Calculated properties

| Compound | Space group | Case | Functional | Remark | Result | expt. |
|---|---|---|---|---|---|---|
| C4H4AlI3N2 | P-1 | - | r²SCAN+D3(BJ) | doubtful | hole mass (harmonic mean over directions) 2.310 m_e | - |
| HfTe4Ti | P2/c | - | r²SCAN+D3(BJ) | - | density 7.050 g/cm³; mean distance to the nearest neighbour 2.797 Å | - |
| C12H12Br12 | P-1 | - | r²SCAN+rVV10 | - | volume 16.4 Å³ per atom | - |
| Al4GaN2P3 | I-4m2 | - | r²SCAN+D4 | - | median energy of the optical transitions 5.634 eV | - |
| CdP2Sn | P-4m2 | - | SevenNet-l3i5 (machine-learned potential) | - | shear modulus (Hill average) 25.08 GPa; Young's modulus (Hill average) 64.94 GPa; elastic constant C11 89.47 GPa; elastic constant C12 22.57 GPa; elastic constant C13 42.79 GPa; elastic constant C33 80.09 GPa | - |
| In2Ga3Al3As8 | P3m1 | P3m1 order with 20% unlike pairs | PBEsol | - | formation energy -0.30 eV per atom | - |
| Cl6Mg2Pb | P-31m | - | GLLB-SC | doubtful | hole mass (harmonic mean over directions) 1.095 m_e | - |
| In4IrPt3Sr2 | P-4m2 | pressurized to 3 GPa | HSE06 | - | theoretical band gap 0.00 eV | - |
| RuO2 | P42/mnm | - | LDA (VWN) | - | theoretical band gap 0.00 eV | band gap 0 eV (a metal, no gap) |
| GePd | Cmcm | keeping the PdSb lattice | r²SCAN | - | density of states within about 0.2 eV of the Fermi level 0.629 states/eV per atom; mean Fermi velocity 6.283 10⁵ m/s; shear modulus (Hill average) 20.22 GPa; Young's modulus (Hill average) 51.67 GPa; Poisson's ratio (Hill average) 0.278; longitudinal speed of sound in a polycrystal 3.020 km/s | - |
| Ag15Cl3P4S16 | I-43d | (110) plane strained biaxially by -1.5% | PBEsol | doubtful: the cells may differ in a second way, such as a distortion that only some of them made, so their differences needn't come from the stated change | volume 20.6 Å³ per atom | unstrained Ag15Cl3P4S16 (I-43d): volume 21.49 Å³/atom (diffraction) |
| FeS | P63/mmc | - | LAK | - | volume 13.4 Å³ per atom | FeS (P-62c): volume 15.11 Å³/atom (diffraction) |
| Bi2O6RuTi | C2/m | - | PBEsol | - | volume 12.3 Å³ per atom | - |
| NaPdAu3C6N6 | P312 | at 8 GPa | PBEsol | doubtful: the average over energy may be far from the value at the Fermi level itself, and can even change the other way | density of states within about 0.4 eV of the Fermi level 0.335 states/eV per atom | - |
| Fe6In2SbSn | P-6m2 | ferromagnetically ordered | r²SCAN | - | density of states within about 0.4 eV of the Fermi level 0.653 states/eV per atom; spin polarisation near the Fermi level -59.81 %; largest spin moment on one atom 2.919 μB | - |
| BaO6SrZr2 | Pmm2 | - | rigid-ion Morse (force field) | doubtful; without LO-TO splitting | highest zone-center phonon frequency 871 cm⁻¹ | - |
| K2Na2PoSe | P4/nmm | - | LDA | - | mean electron effective mass 0.18 electron masses | - |
| CsKNb2O6 | Amm2 | keeping the RbKNb2O6 lattice | SCAN0 | - | theoretical band gap 4.81 eV | - |
| Hg4SSe2Te | R3m | (10-10) plane strained biaxially by +1.5% | N12 | - | energy relative to the unstrained cell 2.358 meV/atom; mean in-plane stress, positive in tension 0.927 GPa | - |
| Ti2Al | Cmcm | - | PBEsol | - | bulk modulus 120 GPa | - |
| Cs2Rb2HgSb2 | R-3m | -1% biaxial strain in the (0001) plane | HSE06 | - | mean electron effective mass 0.28 electron masses | - |
| NbO5Ta | Pm | (001) plane strained biaxially by +0.8% | r²SCAN | - | lattice constant a 3.874 Å; lattice constant b 3.887 Å; lattice constant c 6.776 Å; density 6.003 g/cm³; mean distance to the nearest neighbour 1.935 Å; shortest distance from Ta to its first shell of neighbours 1.932 Å | - |
| CaSnTe2 | P4/mmm | - | PET-MAD-S 1.6 (machine-learned potential) | - | shear modulus (Hill average) 24.59 GPa; Young's modulus (Hill average) 61.59 GPa; elastic constant C11 73.35 GPa; elastic constant C12 39.48 GPa; elastic constant C13 11.29 GPa; elastic constant C33 102.8 GPa | - |
| CoO8Sr4V | Pmmn | - | r²SCAN | - | largest spin moment on one atom 2.550 μB | - |